Simulation summary

When MnFe5As3 (space group Amm2) is calculated with DFT-PBE, the heat of formation is -0.09 eV per atom.

We ran DFT-PBE on Mg2(H2PO2)3(OH) (space group C2, no. 5) and found that its ρ is 1.41 g/cc, its decomposition energy (negative if stable) is 64 meV/atom and its cohesive energy Ec is 4.10 eV per atom.

When Cs9Bi2Mn2Cl7 (space group I4/mmm, no. 139) is calculated with r2SCAN+rVV10, the total magnetic moment per atom is 0.00 μ_B/atom.

We ran DFT-HSE06 on Y2MgS4 (space group Cmc2_1, no. 36) and found that its total magnetic moment per atom is 0.00 μ_B/atom.

We ran DFT-PBE on TmMg3 (space group C2/m, no. 12) and found that its cell volume per atom is 24.7 Å³/atom.

When pyrite-type tin dioxide is calculated with DFT-PBE, the cell volume per atom is 11.5 Å³/atom. In the lab, SnO2 (P42/mnm) shows a volume of 11.91 Å³/atom (diffraction).

We ran DFT-r2SCAN on Ag2Ba2CoO2Se2 (space group I4/mmm, no. 139) and found that its ρ is 6.80 g/cc, its decomposition energy (negative if stable) is 60 meV/atom and its cohesive energy Ec is 4.30 eV per atom.

We ran DFT-r2SCAN on Co2TeO6 (space group P2_12_12, no. 18) and found that its ρ is 6.31 g/cc, its decomposition energy (negative if stable) is 65 meV/atom and its cohesive energy Ec is 4.32 eV per atom.

When Ag2BeI4 (space group I-42m) is calculated with the learned potential PET-MAD, at its own relaxed structure and not DFT's, the volume after relaxation with a machine learning potential is 35.76 Å³/atom, the formation energy from a machine learning potential at its own optimized geometries is -0.424 eV per atom and the MLIP energy above competing phases (MLIP-relaxed structures) is 38 meV/atom.

We ran r2SCANh on Li4ZnO3 (space group Cm, no. 8) and found that its theoretical VBM–CBM gap is 4.50 eV.

We ran r2SCAN+D4 on Pt2AlBr7 (space group P-1, no. 2) and found that its total magnetic moment per atom is 0.00 μ_B/atom.

We ran DFT-PBE on AlHF2 (space group Ima2, no. 46) and found that its heat of formation is -2.32 eV per atom.

We ran r2SCAN+rVV10 on Li2BeSnSe4 (space group Pc, no. 7) and found that its heat of formation is -0.95 eV per atom.

We ran DFT-HSE06 on KO2 (space group Immm) and found that its cell volume per atom is 17.8 Å³/atom. As measured, KO2 (I4/mmm) has a volume of 18.16 Å³/atom (diffraction).

When TlYS2 (space group R-3m, no. 166) is calculated with DFT-HSE06, the theoretical VBM–CBM gap is 2.06 eV.

We ran DFT-HSE06 on Rb3La2Sb3 (space group Pmmn, no. 59) and found that its theoretical smallest direct gap is 1.00 eV.

We ran r2SCAN+rVV10 on TlCoPt3O8 (space group R-3m) and found that its total magnetic moment per atom is 0.00 μ_B/atom.

We ran DFT-r2SCAN on CaMgSn (space group Pnma, no. 62) and found that its energy liberated on incorporation of O2 is 10.99 eV per molecule and its first-step gravimetric O2 capacity is 8.7 %.

We ran DFT-r2SCAN on corundum-type Mg4Ta2O9 (space group P-3c1) and found that its theoretical smallest direct gap is 4.85 eV.

When ReMn3 (space group Pm-3n, no. 223) is calculated with DFT-PBE, the ρ is 11.69 g/cc, the decomposition energy (negative if stable) is 89 meV/atom, the cohesive energy Ec is 4.82 eV per atom and the DOS at EF is 1.05 per eV per atom.

We ran DFT-r2SCAN on ordered Rb0.5Li0.5Br (space group I-42d, no. 122) and found that its heat of formation is -1.83 eV per atom.

When Ba2PtO2 (space group R-3m, no. 166) is calculated with DFT-HSE06, the total magnetic moment per atom is 0.00 μ_B/atom.

When CrBrCl (space group Pmn2_1, no. 31) is calculated with r2SCAN+rVV10, the energy change from FM to the most stable non-FM ordering is -1 meV per magnetic atom.

When lithium oxalate (space group P2_1/c, no. 14) is calculated with DFT-HSE06, the theoretical VBM–CBM gap is 5.05 eV.